B3 BeTe / MS2 / formation energy per atom: -0.47 eV atom⁻¹
Pb₂Pd (space group I4/mcm, No. 140) / r2SCAN / formation energy per atom: -0.22 eV atom⁻¹
antimonselite (Sb₂Se₃) / vdW-DF-cx / formation energy per atom: -0.25 eV atom⁻¹; vs observed: formation enthalpy = -127.6 kJ/mol, or -0.2645 eV/atom (orthorhombic, 298 K)
Ga₄Pb₄GeS₁₂ (space group P-42₁c, No. 114) / r2SCAN / formation energy per atom: -0.73 eV atom⁻¹
zinc-blende GaSb (space group F-43m, No. 216) / PET-OMATPES (a learned potential that was trained on r²SCAN), at its own relaxed structure and not DFT's / formation energy per atom: -0.24 eV atom⁻¹; vs observed: formation enthalpy = -41.9 kJ/mol
ErSi (space group Cmcm, No. 63) / BEEF-vdW, with its ensemble's spread / formation energy per atom: -0.80 eV atom⁻¹
A15 GaMo₃ / r²SCAN+D4 / formation energy per atom: -0.20 eV atom⁻¹; vs observed: formation enthalpy = -66.4 kJ/mol (powder, high-temperature direct synthesis calorimetry)
olivine-type Mg₂GeSe₄ / revPBE+D3 / formation energy per atom: -0.85 eV atom⁻¹
NiO (space group Fm-3m, No. 225) / r²SCAN+rVV10 / formation energy per atom: -1.21 eV atom⁻¹; vs observed: formation enthalpy = -244.35 kJ/mol (298 K)
AgTlTe₂ (space group I-4m2, No. 119) / PBE / formation energy per atom: -0.03 eV atom⁻¹; vs observed: formation enthalpy = -0.1853 eV/atom (298 K, EMF)
HoRh (space group Pm-3m) / rVV10 / formation energy per atom: -0.91 eV atom⁻¹; vs observed: formation enthalpy = -174 kJ/mol (298 K, high temperature calorimetry)
In₂Na₂SiS₆ (space group Cc, No. 9) / BEEF-vdW / formation energy per atom: -0.89 eV atom⁻¹
natisite-type TiLi₂GeO₅ / PBE+D3 / formation energy per atom: -2.38 eV atom⁻¹
Hf2Au (space group I4/mmm) / BLYP / formation energy per atom: -0.45 eV atom⁻¹
CaTi2O4-type Cr₂MgO₄ / PBE+D3 / formation energy per atom: -2.17 eV atom⁻¹; vs observed: Cr2MgO4 (Fd-3m): formation enthalpy = -1778 kJ/mol (298 K)
Mg₃Sb₂ (space group P-3m1, No. 164) / OFR2 / formation energy per atom: -0.43 eV atom⁻¹; vs observed: formation enthalpy = -240 kJ/mol (298 K, thermochemical tables)
8H hexagonal perovskite Ta₃Ba₄LiO₁₂ / r²SCAN, corrected for spin-orbit coupling / formation energy per atom: -3.25 eV atom⁻¹
double perovskite WMgBa₂O₆ (space group Fm-3m, No. 225) / PBE / formation energy per atom: -2.74 eV atom⁻¹
AlTa₄C₃ MAX phase / LDA / formation energy per atom: -0.59 eV atom⁻¹
Lu₅Si₃ (space group P6₃/mcm, No. 193) / LDA / formation energy per atom: -0.74 eV atom⁻¹
SnCaO₃ (space group Pnma, No. 62) / PBE / formation energy per atom: -2.22 eV atom⁻¹
demicheleite-(Br) (BiSBr) / revTPSS / formation energy per atom: -0.60 eV atom⁻¹; vs observed: formation enthalpy = -168 kJ/mol (give or take 0.02, at 298 K, from decomposition pressures)
orthorhombic GeS₂ / revTPSS (remark: it relaxed far from the starting structure) / formation energy per atom: -0.37 eV atom⁻¹; vs observed: GeS2 (phase not stated): formation enthalpy = -125.4 kJ/mol (298 K)
Pd₃Gd (space group Pm-3m, No. 221) / optB88-vdW / formation energy per atom: -0.89 eV atom⁻¹; vs observed: formation enthalpy = -319 kJ/mol (powder, direct synthesis calorimetry)